Computed values

Task: estimate the HSE06@PBE result for CdCl₂ [P4₂/mnm].
Answer: theoretical VBM–CBM gap 3.76 eV
Experimentally, CdCl2 (phase not stated) has a band gap of 6.7 eV (35 K, approximate, onset of interband transition above exciton peak, reflectance).

Q: What does r2SCAN meta-GGA give for an atomically thin sheet of MoReS₄ (in-plane εxx = εyy = -1.6%) (remark: doubtful: the average over energy may be far from the value at the Fermi level itself, and can even change the other way)?
A: The electronic DOS in a window of about ±0.2 eV centered on the Fermi energy is 0.469 states/eV per atom.

Task: estimate the DFT (PBEsol) result for CsSbP2O8 [P-3] (+0.8% uniaxial strain along [0001]).
Answer: low-frequency dielectric constant 7.3

Task: estimate the SevenNet-0 (machine-learned potential) result for MgZnSn₂O₆ [R3] ((0001) in-plane biaxial strain of +3.6%).
Answer: elastic strain energy 27.47 meV/atom and average of the two in-plane principal stresses (tension taken as positive) 10.10 GPa

Q: What does DFT (PBEsol) give for Hf₂TiVN₄ [Cmmm]?
A: The magnetic moment is 0.11 μB/atom.

Q: What does PBE+D3(BJ) give for Bi3SbS6 [R-3m]?
A: The theoretical VBM–CBM gap is 0.39 eV.

Task: estimate the TPSS result for Ni₃TlTe₃ [P6₃/m].
Answer: electronic DOS in a window of about ±0.4 eV centered on the Fermi energy 0.809 states/eV per atom

Q: What does DFT-LDA give for LiDyPd4 [F-43m]?
A: The magnetic moment is 0.79 μB/atom.

Task: estimate the HSE06 hybrid DFT result for NaI [Fm-3m] (at 1 GPa).
Answer: theoretical VBM–CBM gap 4.86 eV
In the lab, NaI (Fm-3m) at ambient pressure shows a band gap of 5.9 eV (300 K, Tl-activated scintillator).

Task: estimate the DFT (PBEsol) result for In₇P₅As₂ [C2] (ordering with C2 symmetry, 52% of pairs unlike).
Answer: heat of formation -0.20 eV per atom

Task: estimate the r2SCAN+rVV10 result for Sn₂OF₂ [C2/m] ((001) in-plane biaxial strain of -1%).
Answer: conduction-band effective mass 0.56 m_0

Task: estimate the r2SCAN meta-GGA result for an atomically thin sheet of MgCdBr₄ (remark: without LO-TO splitting).
Answer: highest optical phonon frequency at Γ 278 cm-1

Task: estimate the WC result for Li₂FeTe₂ [P-4m2] (remark: not the ground state).
Answer: electronic DOS in a window of about ±0.2 eV centered on the Fermi energy 0.982 states/eV per atom, spin polarization around the Fermi energy -96.63 % and highest spin magnetic moment among all atomic sites 3.304 Bohr magnetons

Q: What does HSE06 hybrid DFT give for AuAlAsBr [R3m] (same cell size and shape as AuAlAsCl)?
A: The theoretical VBM–CBM gap is 1.88 eV.

Task: estimate the SCAN result for hcp Cd [P63/mmc] (at 8 GPa) (remark: doubtful: the cell isn't fully relaxed).
Answer: V/N 19.3 Å³ per atom
When Cd (P63/mmc) at ambient pressure is measured, the volume is 21.59 Å³/atom (diffraction).

Q: What does SevenNet-0+D3(BJ) (machine-learned potential) give for CdI₂ [R-3m]?
A: The K0 is 18 GPa.
Experiment gives CdI2 (CdI2 type, P-3m1) a bulk modulus of 18.04 GPa (298 K, isothermal, Hill average of single-crystal elastic constants, Brillouin scattering).